How well do first-principles methods describe KLiZnP2O7 (Pmc21)?

Volume
- calculated, r2SCAN meta-GGA: 13.4 Å³/atom
- measured: 13.45 Å³/atom (diffraction)